DFT results

Q: What does LDA give for ordered ZnS₀.₅Te₀.₅ (R3m)?
A: The mean atomic volume is 23.2 A^3/atom.

Q: What does LDA give for fcc lithium?
A: The mean atomic volume is 18.7 A^3/atom.
In the lab, Li (Fm-3m) shows a volume of 21.35 Å³/atom (diffraction).

Q: What does PBEsol give for LaIrSi3 (I4mm)?
A: The mean atomic volume is 17.8 A^3/atom.
Experimentally, it has a volume of 18.04 Å³/atom (diffraction).

Q: What does AM05 give for Ni₂Ga₃ (P3̄m1)?
A: The mean atomic volume is 13.5 A^3/atom.
When Ni2Ga3 (P-3m1) is measured, the volume is 13.89 Å³/atom (diffraction).